Simulation summary

| crystal | symmetry | system | method | remark | highest phonon wavenumber at q = 0 (without LO–TO splitting) [1/cm] | lab value |
|---|---|---|---|---|---|---|
| rock-salt silver(I) fluoride | Fm-3m, no. 225 | uniaxial strain ε = +2.4% along [001] | LDA | without LO-TO splitting | 232 | unstrained AgF (NaCl structure, Fm-3m): zone-centre TO phonon 5.1 THz |
| 2H-SiGe | - | - | PBEsol | without LO-TO splitting | 407 | Si0.5Ge0.5 (diamond-type random alloy, Fd-3m): highest zone-centre phonon 490 cm⁻¹ (film, 300 K, Raman scattering) |
| WMoSe4 | - | nanosheet, uniaxial strain of -0.75% in the sheet plane, transverse to the shortest primitive vector | Stillinger-Weber (force field) | without LO-TO splitting | 392 | - |
| Ge2SSe | R-3m, no. 166 | under 0.5 GPa pressure | PBEsol | without LO-TO splitting | 200 | - |
| L10 NiPt | P4/mmm, no. 123 | - | EAM (force field) | without LO-TO splitting | 245 | - |
| lead(II) selenide | Cmcm, no. 63 | uniaxial strain ε = +2.4% along [100] | GFN1-xTB (tight binding) | doubtful: it relaxed to a cell whose proportions differ from the given one's by over 8%; without LO-TO splitting | 187 | - |
| SnSi5 | P-3m1, no. 164 | - | LDA | without LO-TO splitting | 493 | - |
| L10 AuAg | - | biaxial ε∥ = +0.5%, (100) plane | PBE | without LO-TO splitting | 143 | - |
| CdZn | Fd-3m, no. 227 | - | PBEsol | without LO-TO splitting | 122 | - |
| W2SeTe3 | - | nanosheet, uniaxial strain of +1.5% in the sheet plane, transverse to the shortest primitive vector | PBE | without LO-TO splitting | 259 | - |
| cesium hexabromoselenate | Fm-3m, no. 225 | - | PBEsol | without LO-TO splitting | 218 | - |
| FePb2 | P42/mnm | - | PBE | doubtful; without LO-TO splitting | 224 | - |